Task: estimate the HSE06 hybrid DFT result for Li4Al4AsSe6Br in F-43m.
Answer: calculated VBM–CBM gap 3.3 eV

Q: What does HSE06 hybrid DFT give for Na4FeS4 in P-421c?
A: The calculated VBM–CBM gap is 0.3 eV.

Task: estimate the HSE06 hybrid DFT result for CuHgBeInTe4 in I-4.
Answer: calculated VBM–CBM gap 1.2 eV

Task: estimate the HSE06 hybrid DFT result for cubic CsK2Sb.
Answer: calculated VBM–CBM gap 1.8 eV
As measured, it has a band gap of 1.0 eV (cubic, p-type photocathode).

Q: What does HSEsol give for TiSn3O5 in Pmc2_1?
A: The calculated VBM–CBM gap is 2.0 eV.

Q: What does r²SCAN+rVV10 give for CsBa4Si5 in Cmcm?
A: The calculated VBM–CBM gap is 0.0 eV.

Q: What does r²SCANh give for Si16C15N in Cm?
A: The calculated VBM–CBM gap is 1.8 eV.

Q: What does r2SCAN meta-GGA give for TaMo2N4 in P-3m1?
A: The calculated VBM–CBM gap is 0.0 eV.

Task: estimate the r2SCAN meta-GGA result for CoGeAs2 in Cmce.
Answer: calculated VBM–CBM gap 0.0 eV

Q: What does HSE06 hybrid DFT give for NaPtGa2 in R-3m?
A: The calculated VBM–CBM gap is 0.0 eV.

Q: What does HSE06 hybrid DFT give for Na4MgGa2SnO8 in P2/m?
A: The calculated VBM–CBM gap is 4.8 eV.

Q: What does r2SCAN meta-GGA give for CsGa4O(OH)3F8 in Cm?
A: The calculated VBM–CBM gap is 3.7 eV.

Q: What does HSE06 hybrid DFT give for Na2ThMoO6 in Cmc21?
A: The calculated VBM–CBM gap is 4.3 eV.

Q: What does HSE06 hybrid DFT give for Lu3AlC3 in Pnma?
A: The calculated VBM–CBM gap is 0.5 eV.

Task: estimate the DD-RSH-CAM with spin-orbit coupling result for ZnBe2O3 in Cmc2_1.
Answer: calculated VBM–CBM gap 7.6 eV

Q: What does HSE06 hybrid DFT give for Ca2MgO3 in P-3m1?
A: The calculated VBM–CBM gap is 5.7 eV.

Task: estimate the r²SCANh result for Be4B6O13 in I-43m.
Answer: calculated VBM–CBM gap 8.3 eV

Q: What does HSE06 hybrid DFT give for CaAlRhO4 in Pnma?
A: The calculated VBM–CBM gap is 3.4 eV.

Q: What does GW (G₀W₀@r²SCAN) give for 2H-WSeS in P63mc (start: r²SCAN)?
A: The calculated VBM–CBM gap is 1.7 eV.
In experiments on WSeS (P3m1), the optical gap is 1.84 eV (film, 1 layer, photoluminescence band centre).

Q: What does HSE06 hybrid DFT give for InAs2O6 in P6_3?
A: The calculated VBM–CBM gap is 4.0 eV.

Q: What does r2SCAN meta-GGA give for SrIrAs in P2_13?
A: The calculated VBM–CBM gap is 0.0 eV.

Task: estimate the HSE06 hybrid DFT result for Ca2GaAlO5 in Ima2.
Answer: calculated VBM–CBM gap 4.6 eV

Task: estimate the r²SCAN+rVV10 result for Ti6S7 in Pmm2.
Answer: calculated VBM–CBM gap 0.0 eV

Q: What does HSE06 hybrid DFT give for Sb2TeSe5 in Cmcm?
A: The calculated VBM–CBM gap is 0.0 eV.

Task: estimate the HSE06 hybrid DFT result for Cs2P2S6 in Immm.
Answer: calculated VBM–CBM gap 3.0 eV

Task: estimate the GW (G₀W₀@r²SCAN) result for Ge12Si5 in Fd-3m (start: r²SCAN).
Answer: calculated VBM–CBM gap 1.6 eV

Q: What does r2SCAN meta-GGA give for Ca3Mo2O7 in Cmc2_1?
A: The calculated VBM–CBM gap is 0.5 eV.

Task: estimate the r2SCAN meta-GGA result for Sr3Lu4O9 in R3.
Answer: calculated VBM–CBM gap 3.5 eV

Task: estimate the HSE06 hybrid DFT result for olivine-type LiScSiO4.
Answer: calculated VBM–CBM gap 6.7 eV

Task: estimate the r²SCANh result for CaBe8N6 in P-6.
Answer: calculated VBM–CBM gap 3.0 eV

Q: What does HSE06 hybrid DFT give for Sr3HfO5 in P4/mbm?
A: The calculated VBM–CBM gap is 5.2 eV.

Q: What does HSE06 hybrid DFT give for Ag20Bi3RuF32 in I-42m?
A: The calculated VBM–CBM gap is 2.3 eV.